First-principles data

Crystal & Space group & Method & Remark & Result & observed \\
\hline
B2 LuPd & - & DFT (r2SCAN) & - & E$_{form}$ -0.94 eV/atom & - \\
Heusler Ru2TiSn & Fm-3m & vdW-DF3-opt2 & - & theoretical energy gap 0.00 eV & - \\
B2 YIr & Pm-3m & BLYP & - & magnetic moment per atom 0.00 Bohr magnetons per atom & - \\
K$_2$S (potassium sulfide) & Fm$\bar{3}$m, no. 225 & PBE+D3 & - & E$_{form}$ -1.15 eV/atom & formation enthalpy -380.7 kJ/mol (298 K) \\
half-Heusler hafnium nickel tin & F$\bar{4}$3m, no. 216 & PBE0 & - & B$_0$ 140 GPa & - \\
LuSi & Cmcm & r2SCANh & - & volume per atom 19.9 Å3/atom & - \\
chalcopyrite silver aluminum sulfide & - & r2SCAN+D3 & - & volume per atom 20.9 Å3/atom & volume 20.80 Å³/atom (diffraction) \\
magnesium aluminate spinel & - & PBE0 & without LO-TO splitting & highest Γ-point phonon frequency 774 cm^-1 & highest zone-centre phonon 782 cm⁻¹ (cubic spinel, single crystal, Raman spectroscopy) \\